Calculated properties

Sc2FeCuCo4C2 (#139) by r2SCAN => lowest optical phonon at the zone centre (negative if imaginary) 73.58 cm⁻¹
YNbP2 (#166) by PBEsol => resistivity times mean free path, ρλ (mean over directions) 19.35 10⁻¹⁶ Ω m², resistivity times mean free path, ρλ (in the basal plane) 17.50 10⁻¹⁶ Ω m², resistivity times mean free path, ρλ (along c) 24.54 10⁻¹⁶ Ω m², Poisson's ratio (Hill average) 0.255, longitudinal speed of sound in a polycrystal 6.558 km/s, transverse speed of sound in a polycrystal 3.759 km/s
Tl2HSBr (#11), +1% uniaxial strain along [100] by PBEsol => energy relative to the unstrained cell 0.102 meV/atom, uniaxial stress, positive in tension 0.145 GPa
Hf2SnTe3H6 (#8) by PBEsol => bulk modulus 74 GPa
FeCo (#38) by PBEsol (remark: doubtful) => volume 10.0 Å³ per atom [experiment: FeCo (Pm-3m): volume 11.66 Å³/atom (diffraction)]
RaPbSeO6 (#149), on the lattice of RaPbTeO6 by HSE06 => computed band gap 2.37 eV
Rb3BrI2 (P-3m1) by HSE12 => computed smallest direct gap 5.077 eV
Ti2C (P42/mnm) by optB86b-vdW => formation energy -0.71 eV per atom
Fr2ZnCdI6 (#164) by PBEsol (remark: without LO-TO splitting) => highest zone-center phonon frequency 148 cm⁻¹
chalcopyrite CdGeP2 (I-42d), -3% biaxial strain in the (110) plane, other dimensions held by r2SCAN => energy relative to the unstrained cell 23.53 meV/atom, mean in-plane stress, positive in tension -5.960 GPa
FrRbSeS3 (#8) by HSE12s => density of states within about 0.4 eV of the Fermi level 0.309 states/eV per atom
WC-type MoP, +2.4% uniaxial strain along [1-100] by OFR2 => density of states within about 0.2 eV of the Fermi level 0.423 states/eV per atom, mean Fermi velocity 5.768 10⁵ m/s, energy relative to the unstrained cell 6.861 meV/atom, uniaxial stress, positive in tension 6.563 GPa
CuIn4AlSe8 (P-42m) by PBEsol (remark: doubtful: the gap is so narrow that the bands may be inverted) => mean electron effective mass 0.08 electron masses
Hg2Zn3SSe4 (#160), +2.4% biaxial strain in the (11-20) plane by Stillinger-Weber (force field) => energy relative to the unstrained cell 9.139 meV/atom, mean in-plane stress, positive in tension 2.466 GPa
BaNbP2O8 (#12), +0.75% uniaxial strain along [100] by PBEsol (remark: without LO-TO splitting) => highest zone-center phonon frequency 1155 cm⁻¹
Y2Ti3MnAl4C2 (#69) by rMS-RPBEl (remark: not the ground state; doubtful: it includes the strain energy of another functional's geometry) => formation energy -0.38 eV per atom
Pd3Au2Sn (#10) by r2SCAN => density of states within about 0.4 eV of the Fermi level 0.303 states/eV per atom, highest zone-centre vibration of the computed cell 184.6 cm⁻¹
BaSr2MgO (P4/mmm) by PBEsol => volume 30.3 Å³ per atom
ScNb2Mo (#71) by r2SCAN+SOC => computed band gap 0.00 eV
MoPt2Ni (#123) by EAM (force field) => bulk modulus 188 GPa
Zr4InSiN2 (P-6m2) by r2SCAN => formation energy -1.23 eV per atom
CaYCuGa (#216) by r2SCAN+rVV10 => formation energy -0.36 eV per atom
WIr2Ni (I4/mmm) by PBEsol (remark: without LO-TO splitting) => highest zone-center phonon frequency 228 cm⁻¹
Ba2AgCu (#160), -3% biaxial strain in the (11-20) plane, other dimensions held by HSE06 (remark: without LO-TO splitting) => highest zone-center phonon frequency 141 cm⁻¹